First-principles data

Within PBEsol, a (101̄1)-oriented surface of Al4 Cu1 Ir2 [R3̄m] (thickness t = 10.8 Å) is found to have a near-Fermi-level density of states (DOS, window half-width ≈ 0.2 eV) of 0.394 states/eV per atom.
Within MACE-MPA-0 (machine-learned potential), a (100)-oriented surface of Ba1 Ca2 O1 Sb2 Sr1 [I4mm] (thickness t = 9.6 Å) is found to have a surface energy σ of 0.7 J m-2.
Co4 Ga1 Y4 [C2/m] was studied in PBEsol, where its E_f equals -0.3 eV per atom.
A two-dimensional crystal of Mn3 Rh1 Te8 was studied in HISS, where its largest atomic spin magnetic moment equals 3.861 μB.
La6GaSn2 [P-62m] was studied in r2SCAN, where its cell volume per atom equals 32 Å³/atom.
Within r2SCAN+rVV10, Co-site Ga (site 1 of 2) in Co3 Ru3 Ta2 [Pmm2] (1 in every 12 substituted) is found to have a near-Fermi-level density of states (DOS, window half-width ≈ 0.4 eV) of 0.975 states/eV per atom.
Within vdW-DF-cx, Ca2IrNi4Sb3 [C222] is found to have a near-Fermi-level density of states (DOS, window half-width ≈ 0.4 eV) of 0.856 states/eV per atom.
F6 Re1 Sr1 [Fm3̄m] was studied in r2SCAN, where its net magnetic moment μ equals 0.4 μB/atom.
A neutral missing Ga atom in Al4 Ga3 P7 [R3] (periodic cell with 28 atoms) was studied in PBEsol (remark: doubtful: the moment doesn't fit the electron count, so bands are partly filled on this k-mesh), where its net spin magnetic moment per cell equals 1.222 μB and its largest atomic spin magnetic moment equals 0.259 μB.
Zn-site Al (next to 4 Ta and 8 Zn) in Ta1 Zn3 [P4/mmm] (1 in every 24 substituted) was studied in PBEsol, where its near-Fermi-level density of states (DOS, window half-width ≈ 0.4 eV) equals 0.298 states/eV per atom.
A neutral missing N atom in C4 Cd1 Hg1 N4 S4 [P1] (periodic cell with 28 atoms) was studied in LAK, where its calculated largest energy gap near the Fermi level equals 1.228 eV and its calculated occupied-unoccupied gap equals 0.919 eV. Experimentally, undoped C4 Cd1 Hg1 N4 S4 (I-4) has a band gap of 3.27 eV.
Sn2PbSi3C4Ge2 [P1] was studied in r2SCAN (remark: doubtful: the cell and its end members may not have kept one structure), where its ΔH_mix relative to Sn₃Si₃C₄Ge₂ (Cm) and Pb₃Si₃C₄Ge₂ (Cm) equals 38.28 meV atom⁻¹.